Pb4SbAsBr2 in I-4m2 / LDA / average volume per atom 30.6 Å^3/atom
In4P4SeZn in #160, +2.4% equibiaxial strain in (0001) / HSE (remark: doubtful: the k-mesh, or the interpolation on it, may be too coarse) / calculated minimum vertical band gap 1.175 eV
Al6MnZn2 in #190 / SevenNet-l3i5 (machine-learned potential) / ΔHf -0.11 eV per atom
Pt5CuP in P4/mmm, -1.5% biaxial strain in the (001) plane / r²SCAN / strain component in the direction normal to (001) 1.674 %
O3SrTi in #161 / r²SCAN / average volume per atom 12.0 Å^3/atom; vs observed: O3SrTi (Pm-3m): volume 11.91 Å³/atom (diffraction)
Ba4BiO6 in #167, -2.4% equibiaxial strain in (10-10) / MACE-MPA-0 (machine-learned potential) / average volume per atom 19.3 Å^3/atom
ordered Ti0.75Hf0.25C in #65, -3% biaxial strain parallel to (001), zero out-of-plane strain / r²SCAN (remark: doubtful) / E_strain 41.79 meV atom⁻¹
Br8Pd4SeTe3 in #8, using the Pd4Te3SeI8 cell parameters / HSE06+D3(BJ) / calculated E_gap 1.33 eV